Calculated properties

Q: What does HISS give for the (110) Tl2ReCl2Br4 surface (C2/m) (slab thickness = 5.7 Å) (remark: not the ground state)?
A: The highest spin moment of any atom is 2.190 Bohr magnetons.

Task: estimate the vdW-DF-cx result for Va_Ag (q = 0) in SrAg6F8 (R-3) (pure-element reservoirs, 30-atom supercell) (remark: doubtful: it includes the strain energy of another functional's geometry).
Answer: defect formation energy 0.88 eV

Q: What does r²SCAN give for Pb4SnSe5 (C2/m)?
A: The atomic volume is 29.0 A^3/atom.

Q: What does HSE12s give for the (11-20) RbCrVCl6 surface (P312) (slab thickness = 12.4 Å) (remark: doubtful: the result may owe much to the strain of another method's geometry)?
A: The ionization energy is 5.99 eV.

Measurements on BiGaO3 (Pcca) find a = 5.416, b = 5.133, c = 9.937 Å (time-of-flight neutron powder diffraction, on the paper's own axes).
Q: What does r²SCAN give for BiGaO3 (Pcca)?
A: The a-axis lattice constant is 5.432 angstrom, the lattice constant b is 5.141 angstrom and the unit-cell parameter c is 9.969 angstrom.

Q: What does HSE06 give for the (100) K2CuVSe4 surface (Fddd) (slab thickness = 6.9 Å) (remark: doubtful: the run may have ended in a false, metastable or unconverged electronic or spin state)?
A: The conduction band minimum below the vacuum level is 4.16 eV.

Q: What does HSE06 give for the (11-20) La2ZnVO6 surface (R-3) (slab thickness = 11.1 Å)?
A: The magnetic moment per atom is 0.10 μB per atom.

Q: What does r²SCAN give for PbTe2 (Pa-3)?
A: The atomic volume is 38.7 A^3/atom.